| compound | space group | system | method | remark | mean atomic volume [Å^3/atom] | experiment |
|---|---|---|---|---|---|---|
| SnPtO4 | I41md | - | HSE06 hybrid DFT | - | 11 | - |
| C2 N1 V3 | Immm | +1% isotropic strain within the (001) plane | MACE-MPA-0 (machine-learned potential) | - | 9 | - |
| Li1 Pd2 Sn1 | Fm-3m | - | GGA-PBEsol | - | 15 | volume 15.36 Å³/atom (diffraction) |
| ordered CdS0.25Se0.5Te0.25 | R3m | - | r²SCAN+SOC | - | 29 | - |
| Ga1 In5 Sb6 | P31m | - | PET-MAD-S 1.6 (machine-learned potential) | - | 34 | - |
| Na2Cd2SSe2 | C2/m | - | r2SCAN meta-GGA | - | 27 | - |
| YIn3Sc4Te4 | I4mm | - | GGA-PBEsol | - | 27 | - |
| Li1 O8 | Cm | - | GGA-PBEsol | - | 10 | - |
| Al3 C2 N1 Ti6 | Cm | - | r2SCAN meta-GGA | - | 14 | - |
| Ca2Zn3CdSe4Te2 | P1 | - | r2SCAN meta-GGA | - | 27 | - |
| lithium | Im-3m | -1.2% axial strain in the [001] direction | OFR2 | - | 20 | unstrained Li (Im-3m): volume 21.63 Å³/atom (293 K, diffraction) |
| ordered MgS0.25Te0.75 | Amm2 | - | DFT-LDA | - | 29 | - |
| silicon carbide | Cmmm | under 9 GPa pressure | GFN1-xTB (tight binding) | - | 14 | SiC (24-layer polytype, R3m) at ambient pressure: volume 10.37 Å³/atom (diffraction) |
| P1 V3 | Pm-3n | - | GGA-PBEsol | - | 12 | - |
| dititanium carbide | P-3m1 | - | HSE06 hybrid DFT | - | 13 | - |
| Na2 O2 Pd1 | R-3m | - | SevenNet-0 (machine-learned potential) | doubtful: it relaxed to a cell whose proportions differ from the given one's by over 8% | 19 | - |
| Mo1 S2 Te2 Ti1 | P3m1 | - | r²SCAN+D3(BJ)-ATM | - | 23 | - |
| Al3 Cu1 Pt1 Rh1 | I4/mmm | - | PET-OMAD-S (machine-learned potential) | doubtful: it relaxed to a cell whose proportions differ from the given one's by over 8% | 13 | - |
| Cd2 Ge1 La1 Sn1 | I4mm | - | PET-OMat-S (machine-learned potential) | - | 26 | - |
| MoN2 | P6422 | - | GGA-PBEsol | - | 21 | - |
| Ga3AlP2As2 | R3m | +1% biaxial strain in the (11-20) plane | GGA-PBEsol | - | 22 | - |
| Al1 Fe3 Ge2 | Cmmm | - | r²SCAN+rVV10 | - | 14 | - |
| Al5 As3 N2 | Imm2 | - | GGA-PBEsol | - | 17 | - |
| Pt3 Ru1 | Pm-3m | - | DFT-LDA | - | 14 | - |
| H1 La1 S1 | P63/mmc | - | GGA-PBEsol | - | 17 | - |
| ordered VW0.5Mo0.5 | Fm-3m | - | OFR2 | - | 14 | - |
| O8 Ti1 Zn6 | Fm-3m | -0.75% axial strain in the [111] direction | WC | - | 10 | - |
| O1 Sr1 Te1 Zn1 | P63mc | -0.75% isotropic strain within the (10-10) plane | MACE-MPA-0 (machine-learned potential) | - | 24 | - |
| ordered CdS0.2Te0.8 | I-4 | - | DFT-LDA | - | 31 | - |
| Ra4Sr2Se3S3 | C2 | - | GGA-PBEsol | - | 34 | - |
| Ca1 O6 Pb2 Pt1 | Cmmm | +3% axial strain in the [100] direction | MACE-MPA-0 (machine-learned potential) | - | 15 | - |
| Ga1 In1 S1 Te2 | Cc | - | r²SCAN+D3(BJ)-ATM | - | 31 | - |